LAK run on RuPtGeSi (space group P21) finished: calculated energy gap between occupied and unoccupied states = 0.000 eV
PET-OMat-S (machine-learned potential) run on ordered W0.5Mo0.5Al5 (space group P312) finished: Hill-averaged shear modulus GH = 100.8 GPa, aggregate Young's modulus Y (VRH) = 244.8 GPa, elastic stiffness coefficient c11 = 258.3 GPa, elastic stiffness coefficient c12 = 73.98 GPa, elastic stiffness coefficient c13 = 81.65 GPa, elastic stiffness coefficient c33 = 296.6 GPa
PBEsol run on LaSO (space group Cmce), (110) face, 8.0-Å-thick slab finished: calculated VBM–CBM gap = 1.93 eV; vs measured: LaSO (Cmce): optical gap = 2.56 eV (the onset of absorption within the sulphur pairs, at an unstated temperature, by diffuse reflectance, on a powder)
PBEsol run on AuBr, Se_Br in a sheet, site fraction 1/18 finished: substitution energy = 0.98 eV
LDA run on alpha-NiS (space group P63/mmc), (10-10) surface, 9.0 Å film finished: E_vac − EF = 5.40 eV
MACE-MPA-0 (machine-learned potential) run on lautite (CuAsS), (010) face, 3.8-Å-thick slab finished: surface energy per unit area = 0.28 J/m2
PBE run on BaAlGe (space group P-6m2), neutral H_i, 24-atom cell, μi = μi(pure element) finished: energy of formation = -0.68 eV
PET-OMat-S (machine-learned potential) run on PdNiIn3 (space group P3m1) finished: formation energy = -0.30 eV/atom
HSE06@PBE run on LuAgSe2 (space group P212121), (001) face, 6.7-Å-thick slab finished: IP = 6.88 eV
r²SCAN run on CaIn2 (space group P63/mmc), (11-20) face, 9.7-Å-thick slab finished: calculated VBM–CBM gap = 0.00 eV
PBE run on InGaAlAs3 (space group P3m1), Zn_Al, x_Zn = 11.1% finished: calculated energy gap between occupied and unoccupied states = 0.000 eV
PBE run on Sn3CdZnSe5 (space group Cm) finished: mean bond length at the Sn site for 6-fold coordination = 3.043 Å
PET-OMat-S (machine-learned potential) run on Zr2Ti2VN5 (space group Imm2) finished: lowest zone-center optical phonon frequency (negative if imaginary) = 97.85 cm-1
PET-OMat-S (machine-learned potential) run on In2GaP2As (space group Imm2), (010) face, 6.1-Å-thick slab finished: surface energy per unit area = 0.63 J/m2
WC run on Ti5C2N3 (space group C2/m), O_C, site fraction 1/6 (remark: doubtful: it includes the strain energy of another functional's geometry) finished: substitution energy = -3.79 eV
HSE06@PBE run on Al2TeSe, sheet (remark: doubtful) finished: IP = 5.52 eV